First-principles data

| Crystal | Space group | Case | Method | Result | expt. |
|---|---|---|---|---|---|
| Ge5Si11 | Pm | -0.5% biaxial strain in the (001) plane | PBE+rVV10L | hole mass (harmonic mean over directions) 0.172 m_e | - |
| As2GaIn6P5 | I4mm, no. 107 | - | GGA-PBEsol | volume 21 Å³ per atom | - |
| Na2Bi2S3Te | Cm | -0.8% uniaxial strain along [100] | PBE0@PBE | calculated smallest direct gap 2.513 eV | - |
| BaO3Ti | Amm2, no. 38 | - | GW (G₀W₀@PBE) | calculated band gap 4.0 eV | BaO3Ti (tetragonal, P4mm): band gap 3.3 eV |
| MnAuNiIn | P4/nmm | - | DFT-LDA | magnetic moment 1.0 μB per atom | - |
| S3SeW2 | - | isolated sheet, ε_biax = +2% in plane | optB88-vdW | calculated smallest direct gap 1.507 eV | - |
| C4MoTa2V | C2/m, no. 12 | -1% isotropic strain within the (001) plane | PW91 | calculated band gap 0.0 eV | - |
| Al3B5C | Amm2, no. 38 | +1.5% isotropic strain within the (001) plane | PET-OMAD-S (machine-learned potential) | volume 9 Å³ per atom | - |
| Cu2KSe4Ta | Ama2, no. 40 | -2% isotropic strain within the (010) plane | r²SCAN | lattice constant a 7.592 Å; lattice constant b 19.44 Å; lattice constant c 5.564 Å; density 5.363 g/cm³; mean distance to the nearest neighbour 2.548 Å; shortest distance from K to its first shell of neighbours 3.452 Å | Cu2KSe4Ta (Ama2): a = 7.662, b = 18.829, c = 5.66 Å (diffraction, on the paper's own axes) |
| CoGePt3Si3 | Pm, no. 6 | - | GGA-PBE | lattice constant a 5.504 Å; lattice constant b 3.566 Å; lattice constant c 6.009 Å; density 11.28 g/cm³; mean distance to the nearest neighbour 2.403 Å; β of the conventional cell 90.71 ° | - |
| AsCrP | C2/m, no. 12 | - | GGA-PBEsol | lattice constant a 8.427 Å; lattice constant b 3.076 Å; lattice constant c 7.163 Å; density 6.532 g/cm³; mean distance to the nearest neighbour 2.347 Å; β of the conventional cell 120.1 ° | - |
| layered perovskite O4RuSr2 | - | - | GGA-PBEsol | density of states within about 0.2 eV of the Fermi level 0.492 states/eV per atom; spin polarisation near the Fermi level 7.33 %; largest spin moment on one atom 0.117 μB | - |
| Sn4SSe7 | Pm | - | PBE+D3(BJ) | calculated smallest direct gap 0.625 eV | - |
| AlBa2O6Ta | Fm-3m, no. 225 | - | RPBE | static dielectric constant 34 | - |
| ReS8W3 | P-6m2, no. 187 | at 1.5 gigapascals | PBE+D3(BJ) | lattice constant a 3.138 Å; lattice constant c 23.73 Å; density 8.162 g/cm³; mean distance to the nearest neighbour 2.400 Å; mean distance from the W site to its 6 nearest neighbours 2.403 Å | - |
| GeSb2Se4 | R-3m, no. 166 | +0.75% isotropic strain within the (0001) plane | GGA-PBEsol | volume 23 Å³ per atom | - |